Simulation summary

When Cd3FeIr2 (P4/mmm) is calculated with BEEF-vdW (remark: not the ground state; without LO-TO splitting), the highest phonon wavenumber at q = 0 (without LO–TO splitting) is 198 cm⁻¹. We ran DFT (PBEsol) on AlO8ScTa2 (Imm2) (remark: without LO-TO splitting) and found that its highest phonon wavenumber at q = 0 (without LO–TO splitting) is 853 cm⁻¹. When ordered Hg0.6Zn0.4Te (I-4m2) (+2.4% uniaxial strain along [001], other dimensions held) is calculated with Stillinger-Weber (force field) (remark: without LO-TO splitting), the highest phonon wavenumber at q = 0 (without LO–TO splitting) is 254 cm⁻¹. We ran DFT (PBEsol) on H6IrK2Na (Fm-3m) (+1.6% biaxial strain in the (110) plane, other dimensions held) (remark: without LO-TO splitting) and found that its highest phonon wavenumber at q = 0 (without LO–TO splitting) is 2012 cm⁻¹. When tetrafluoroethene (C2F4) (P21/c) (at 2 GPa) is calculated with HSE06+D3 (remark: without LO-TO splitting), the highest phonon wavenumber at q = 0 (without LO–TO splitting) is 1963 cm⁻¹. We ran HSE06+D3(BJ) on Bi2S2Te (C2/m) (-1.5% uniaxial strain along [100]) (remark: without LO-TO splitting) and found that its highest phonon wavenumber at q = 0 (without LO–TO splitting) is 261 cm⁻¹. When NiRhRuTa (Pmmm) is calculated with DFT (PBEsol) (remark: without LO-TO splitting), the highest phonon wavenumber at q = 0 (without LO–TO splitting) is 241 cm⁻¹. When Al8NiPt3 (Pm-3m) is calculated with r2SCAN meta-GGA (remark: doubtful; without LO-TO splitting), the highest phonon wavenumber at q = 0 (without LO–TO splitting) is 324 cm⁻¹. We ran HSE06 hybrid DFT on aluminum arsenide (AlAs) (P42/mnm) (remark: without LO-TO splitting) and found that its highest phonon wavenumber at q = 0 (without LO–TO splitting) is 382 cm⁻¹. In the lab, AlAs (zinc blende, F-43m) shows a highest zone-centre phonon of 363 cm⁻¹ (Raman). When Nb8Pd (I4/mmm) is calculated with DFT (PBEsol) (remark: without LO-TO splitting), the highest phonon wavenumber at q = 0 (without LO–TO splitting) is 229 cm⁻¹. We ran DFT (PBEsol) on BiTi3 (Pm-3n) (remark: without LO-TO splitting) and found that its highest phonon wavenumber at q = 0 (without LO–TO splitting) is 297 cm⁻¹. When Ca6O2Se3 (C2/m) is calculated with PET-MAD-S 1.6 (machine-learned potential) (remark: without LO-TO splitting), the highest phonon wavenumber at q = 0 (without LO–TO splitting) is 307 cm⁻¹. When As2CuGa3Se2 (P-4m2) is calculated with PET-OMat-S (machine-learned potential) (remark: without LO-TO splitting), the highest phonon wavenumber at q = 0 (without LO–TO splitting) is 260 cm⁻¹. We ran MACE-MPA-0 (machine-learned potential) on Ce2O2Se (P-3m1) (remark: without LO-TO splitting) and found that its highest phonon wavenumber at q = 0 (without LO–TO splitting) is 344 cm⁻¹. We ran SevenNet-0 (machine-learned potential) on Cs2H9Mg3Rb (R-3m) (-2% uniaxial strain along [11-20]) (remark: without LO-TO splitting) and found that its highest phonon wavenumber at q = 0 (without LO–TO splitting) is 1090 cm⁻¹. When iron platinum (FePt) (P4/mmm) (on the lattice of TaPt) is calculated with DFT (PBEsol) (remark: without LO-TO splitting), the highest phonon wavenumber at q = 0 (without LO–TO splitting) is 129 cm⁻¹. When Ga2Hg2Sr (I4/mmm) is calculated with HSE06 hybrid DFT (remark: without LO-TO splitting), the highest phonon wavenumber at q = 0 (without LO–TO splitting) is 136 cm⁻¹. When C3GeSnZr3 (Amm2) is calculated with PET-MAD-S 1.6 (machine-learned potential) (remark: without LO-TO splitting), the highest phonon wavenumber at q = 0 (without LO–TO splitting) is 607 cm⁻¹. We ran r2SCAN meta-GGA on ordered Mg0.2Zn0.8O (I-4m2) (remark: without LO-TO splitting) and found that its highest phonon wavenumber at q = 0 (without LO–TO splitting) is 624 cm⁻¹. We ran AM05 on AgAuSn (R-3m) (remark: without LO-TO splitting) and found that its highest phonon wavenumber at q = 0 (without LO–TO splitting) is 190 cm⁻¹. When N2VZr (P-6) is calculated with DFT (PBEsol) (remark: without LO-TO splitting), the highest phonon wavenumber at q = 0 (without LO–TO splitting) is 714 cm⁻¹. When WSi5C6 (P3m1) is calculated with PET-OMat-S (machine-learned potential) (remark: without LO-TO splitting), the highest phonon wavenumber at q = 0 (without LO–TO splitting) is 877 cm⁻¹. When OTe3Zn4 (P-43m) (+1.5% biaxial strain in the (001) plane) is calculated with r2SCAN meta-GGA (remark: without LO-TO splitting), the highest phonon wavenumber at q = 0 (without LO–TO splitting) is 327 cm⁻¹. We ran DFT (PBEsol) on CuGaO6Sn2 (R3) (remark: without LO-TO splitting) and found that its highest phonon wavenumber at q = 0 (without LO–TO splitting) is 609 cm⁻¹. When PbCd2Se3 (Imm2) is calculated with DFT (PBEsol) (remark: without LO-TO splitting), the highest phonon wavenumber at q = 0 (without LO–TO splitting) is 180 cm⁻¹. When BeS3Se2Zn4 (R3m) is calculated with MACE-MPA-0 (machine-learned potential) (remark: without LO-TO splitting), the highest phonon wavenumber at q = 0 (without LO–TO splitting) is 524 cm⁻¹. We ran DFT-LDA on AlBaGa3 (I4mm) (remark: without LO-TO splitting) and found that its highest phonon wavenumber at q = 0 (without LO–TO splitting) is 293 cm⁻¹. When AlSm2Zn (P4/mmm) is calculated with DFT (PBEsol) (remark: without LO-TO splitting), the highest phonon wavenumber at q = 0 (without LO–TO splitting) is 210 cm⁻¹. When zinc-blende mercuric selenide (+2% biaxial strain in the (110) plane) is calculated with DFT (PBEsol) (remark: without LO-TO splitting), the highest phonon wavenumber at q = 0 (without LO–TO splitting) is 121 cm⁻¹. Experiment gives unstrained HgSe (F-43m) a highest zone-centre phonon of 132 cm⁻¹ (far-infrared reflectivity). When Ga2TaV (Amm2) (+1.6% biaxial strain in the (001) plane) is calculated with r2SCAN meta-GGA (remark: without LO-TO splitting), the highest phonon wavenumber at q = 0 (without LO–TO splitting) is 301 cm⁻¹. When CN4Si2 (Aea2) (-1.2% uniaxial strain along [100]) is calculated with r2SCAN meta-GGA (remark: without LO-TO splitting), the highest phonon wavenumber at q = 0 (without LO–TO splitting) is 2335 cm⁻¹. When AuIn3P2Te2 (P-4m2) is calculated with r2SCAN meta-GGA (remark: without LO-TO splitting), the highest phonon wavenumber at q = 0 (without LO–TO splitting) is 302 cm⁻¹.